DFT-HSE06 gives YPt3B2 [P6/mmm, #191] (on the lattice of YRu3B2) a computed VBM–CBM gap of 0.0 eV. mBEEF predicts that V2Sn [I4/mmm] (+1.5% biaxial strain in the (001) plane) has a computed VBM–CBM gap of 0.0 eV. In experiments on unstrained SiO2 (amorphous, fused silica), the band gap is 9.0 eV (298 K). HLE17 predicts that SiO2 [P212121, #19] (+1% biaxial strain in the (001) plane) has a computed VBM–CBM gap of 6.8 eV. DFT-r2SCAN gives PdPtIn3 [P2/m, #10] a computed VBM–CBM gap of 0.0 eV. HSE12 gives VNb7 [P4/mmm, #123] a computed VBM–CBM gap of 0.0 eV. GW (G0W0 from r2SCAN) gives Pb3Si3N8 [P-6, #174] (+0.8% biaxial strain in the (0001) plane) a computed VBM–CBM gap of 1.0 eV. B3LYP gives Ge4RuP4 [P1, #1] (-1.5% uniaxial strain along [100]) a computed VBM–CBM gap of 2.4 eV. DFT-HSE06 predicts that In6GaAs6Sb [R3m, #160] (+3.6% biaxial strain in the (0001) plane) has a computed VBM–CBM gap of 0.0 eV. HSE06+D3 predicts that Bi2Se3S [Cm, #8] has a computed VBM–CBM gap of 1.5 eV. DFT-HSE06 predicts that SnGe5SeTe5 [Cm, #8] has a computed VBM–CBM gap of 0.7 eV. DFT-HSE06 gives HgPt5Pd2 [I4/mmm, #139] a computed VBM–CBM gap of 0.0 eV. DFT-PBEsol gives Co4Pt5Cu [P4/mmm, #123] (+3% biaxial strain in the (001) plane, other dimensions held) a computed VBM–CBM gap of 0.0 eV. EV93 predicts that MgCdCo2O4 [Cmmm] has a computed VBM–CBM gap of 0.0 eV. TASK predicts that NaLaIn2Cl6 [R3, #146] has a computed VBM–CBM gap of 4.3 eV. HISS predicts that MgIn2GeN4 [Pmm2, #25] has a computed VBM–CBM gap of 1.3 eV. Experiment gives NbSn2 (Fddd) a band gap of 0 eV (a metal, no gap). DFT-PBEsol predicts that NbSn2 [I4/mmm, #139] has a computed VBM–CBM gap of 0.0 eV.